| Formula | Symmetry | System | lab value | Method | Remark | Average volume per atom [Å3/atom] |
|---|---|---|---|---|---|---|
| BeZn4Se4Te | Cm, monoclinic | - | - | r2SCANh+SOC | - | 22.6 |
| MnAu4 | I4/m | - | - | r2SCAN | - | 17.0 |
| NaPSSe2 | Immm, orthorhombic | - | - | HSE06 | - | 29.0 |
| In3AuBi4 | I-42m, tetragonal | - | - | PET-OMAD-S (machine-learned potential) | - | 36.3 |
| V2NbFe | P4/mmm, tetragonal | - | - | r2SCAN | doubtful | 14.3 |
| NbMo3Se8 | P-6m2 | - | - | rVV10 | - | 21.7 |
| CdAg2TiS4 | I-4, tetragonal | - | - | PBEsol | - | 22.4 |
| SrB2C2 | I4/mcm | - | - | PBEsol+D3 | - | 11.5 |
| MgCd2O3 | P-3m1 | -1.5% biaxial strain in the (0001) plane | - | N12 | - | 11.5 |
| Ba2NbSnO6 | Fm-3m, cubic | - | - | LDA | - | 14.3 |
| Ca4Si2SeS7 | Pm | - | - | PBEsol | - | 22.4 |
| Ag5Pd | P-62m, hexagonal | - | - | r2SCAN | - | 16.9 |
| LuCuSe2 | R-3m, rhombohedral | - | - | PET-MAD-S 1.6 (machine-learned potential) | - | 27.3 |
| SrCa3F8 | Pm-3m, cubic | - | - | PBEsol | - | 13.9 |
| Y2CBr2 | R-3m, rhombohedral | - | - | BEEF-vdW | - | 25.0 |
| BeCdSe2 | Pmn21, orthorhombic | - | - | HISS+SOC | - | 22.0 |
| Pd2CuAl3 | P-3m1, trigonal | - | - | PBEsol | - | 13.7 |
| Heusler NbRu2Ga | Fm-3m, cubic | - | - | r2SCAN | - | 14.6 |
| BaYZn | P4/mmm | - | - | r2SCAN | - | 33.4 |
| GaAl3P3Sb | P3m1, trigonal | - | - | GFN1-xTB (tight binding) | - | 22.5 |
| SrZnTeO5 | C2/c, monoclinic | - | - | SevenNet-0 (machine-learned potential) | - | 14.2 |
| Co2RhNi3Mg6 | Immm, orthorhombic | (001) in-plane biaxial strain of +1% | - | r2SCAN | - | 13.9 |
| Ga7AlSb8 | R3m, rhombohedral | - | - | PBEsol | - | 28.6 |
| WAlO4 | Cmmm, orthorhombic | (001) in-plane biaxial strain of +2% | unstrained WAlO4 (C2/m): volume 9.78 Å³/atom (diffraction) | r2SCAN-L | - | 10.3 |
| CaLaPtCu | Amm2 | - | - | r2SCAN+rVV10 | - | 23.9 |
| Tl2Ga2AlN5 | R3m | - | - | HSE06 | - | 13.3 |
| 2H-YCuO2 | P63/mmc | -1% biaxial strain in the (0001) plane | - | r2SCAN | - | 15.1 |
| Ba2CaB2Se4S2 | P-1, triclinic | - | - | PBEsol | - | 25.3 |
| K3Sc3Se2STe3 | Cm, monoclinic | +0.8% [100] uniaxial strain | - | PET-OMat-S (machine-learned potential) | - | 29.2 |
| Ba2MgInZn2Ga4 | C222, orthorhombic | - | - | r2SCAN | - | 23.7 |
| MgGeAsP | I212121, orthorhombic | - | - | PBEsol | - | 23.2 |
| CdHgZn2S4 | R3m | - | - | MACE-MPA-0 (machine-learned potential) | - | 23.4 |